- Ta2InSe2S2 (space group Imm2), (100) surface, 6.8 Å film: DFT-HSE06 (remark: doubtful: the gap is so narrow that the bands may be crossed or inverted) calculated E_g^dir 0.056 eV
- Cu₂SiSe₃ (space group Imm2), neutral selenium on the copper site (Se_Cu), 30 atoms per supercell, pure elements as reference: PET-OMat-S (machine-learned potential) defect formation energy 1.66 eV
- Sn2CdTeS2 (space group Cmcm): optB86b-vdW density of electronic states g(E) within roughly 0.4 eV on either side of the Fermi level 0.116 states/eV per atom
- Pd₃AuSb₈ (space group R3̄), (0001) face, 7.5 Å thick layer: optB88-vdW density of electronic states g(E) within roughly 0.2 eV on either side of the Fermi level 0.618 states/eV per atom
- Cu₄Cd₂Si₂Te₇Se (space group P1): DFT-r2SCAN formation enthalpy -0.17 eV per atom
- Y₂ScTe₂ (space group P4/mbm): BEEF-vdW density of electronic states g(E) within roughly 0.2 eV on either side of the Fermi level 0.969 states/eV per atom
- Y2Cu3Zn4Al (space group P-4m2), Pb substituting for Al, 1 in 4: r2SCAN+SOC (remark: doubtful: it includes the strain energy of another functional's geometry) substitution energy 0.71 eV
- Nb₄Mo₃Cr (space group P4/mmm), (110) face, 4.5 Å thick layer: HSE12 total magnetic moment per atom 0.48 μ_B/atom
- IrAsTe (space group P213): DFT-HSE06 calculated largest gap near E_F 1.473 eV, calculated E_LUMO − E_HOMO 1.473 eV
- Sc₂PdZn₆ (space group C2/m), (100) face, 9.0 Å thick layer: SevenNet-0 (machine-learned potential) (remark: doubtful) surface energy γ 1.01 J m-2
- silver(II) trifluoromethanesulfonate (AgC₂S₂O₆F₆) (space group P1̄): r2SCAN+rVV10 calculated E_g 0.00 eV
- Li₄Mg₂Sn₂SeS₇ (space group P1): DFT-r2SCAN formation enthalpy -1.22 eV per atom
- Co₂AlSi₂ (space group P3̄m1), gold dopant on a cobalt site (Au_Co), 1 out of 12: OFR2 density of electronic states g(E) within roughly 0.4 eV on either side of the Fermi level 0.261 states/eV per atom
- Ge9S9AsSe8, sheet, close pair: DFT-PBEsol (remark: doubtful: the cell's symmetry or starting geometry may have kept it from a lower structure) pair association energy (negative favors association) -1.211 eV
- Ag₈In₂Sn (space group C2/m), (001) face, 12.7 Å thick layer: DFT-r2SCAN mean distance to the closest neighbouring atom 2.881 angstrom, slab thickness d between the centres of the outermost atoms 11.78 angstrom, closest atom–atom distance 2.803 angstrom
- BaTa2O6 (space group P-31m), (10-11) surface, 10.7 Å film: DFT-r2SCAN surface energy γ 0.71 J m-2
- V₇Cr (space group I4/mmm), (100) face, 8.3 Å thick layer: DFT-PBEsol density of electronic states g(E) within roughly 0.2 eV on either side of the Fermi level 1.454 states/eV per atom
- HfZrBiSb, (11-20) film, ≈10 Å thick, Bi → As substitution at the outermost Bi sites: DFT-HSE06 density of electronic states g(E) within roughly 0.2 eV on either side of the Fermi level 0.557 states/eV per atom
- tetragonal yttrium dicarbide (space group I4/mmm): r2SCAN+rVV10 formation enthalpy -0.44 eV per atom [measured: formation enthalpy = -113 kJ/mol (tetragonal, 298 K)]
- MgLa2SiO6 (space group I4/m), (100) surface, 5.4 Å film: DFT-r2SCAN electron affinity 1.70 eV
- Ni₃Cu₂Al (space group P3̄), neutral interstitial hydrogen (Hᵢ), cell size N_atoms = 36: DFT-r2SCAN density of electronic states g(E) within roughly 0.4 eV on either side of the Fermi level 0.732 states/eV per atom
- Sc₄IrCuAuIn (space group P2/m): DFT-HSE06 atomic volume 19.0 Å^3/atom
- Ca₂MgIn₆ (space group P3̄m1), (101̄0) face, 11.1 Å thick layer: r2SCAN+SOC calculated E_g 0.00 eV
- RhGa4Al (space group I4/mcm): DFT-HSE06 calculated E_g 0.00 eV
- manganese aluminum (MnAl) (space group Pm3̄m): MACE-MPA-0 (machine-learned potential) atomic volume 13.1 Å^3/atom
- iron monoboride (FeB) (space group Cmcm): DFT-PBEsol density of electronic states g(E) within roughly 0.4 eV on either side of the Fermi level 0.784 states/eV per atom, spin polarisation near the Fermi level -51.65 %, largest local magnetic moment (spin contribution) 1.175 μ_B [measured: FeB (Pnma): ordered moment = 1.1 μB (for Fe, 4 K, magnetisation)]
- tin ditelluride (SnTe₂) (space group Pa3̄), (110) face, 10.6 Å thick layer: DFT-HSE06 (remark: doubtful: this k-mesh is coarse for a metal) electron affinity 3.51 eV
- ordered ScP₀.₅As₀.₅ (space group R3̄m), (112̄0) face, 7.5 Å thick layer: HISS (remark: doubtful) calculated E_g^dir 0.907 eV
- AsP (space group C2/m), sheet, 3-layer-thick film: DFT-PBEsol electron affinity 4.51 eV
- half-Heusler HfRhAs, (110) face, 12.7 Å thick layer: r2SCAN+SOC electron affinity 3.85 eV
- ZrTa2Nb3 (space group P4/mmm): optB88-vdW density of electronic states g(E) within roughly 0.4 eV on either side of the Fermi level 1.453 states/eV per atom
- neptunium(IV) chloride (NpCl₄) (space group I4₁/amd), (110) face, 14.5 Å thick layer: DFT-r2SCAN surface energy γ 0.03 J m-2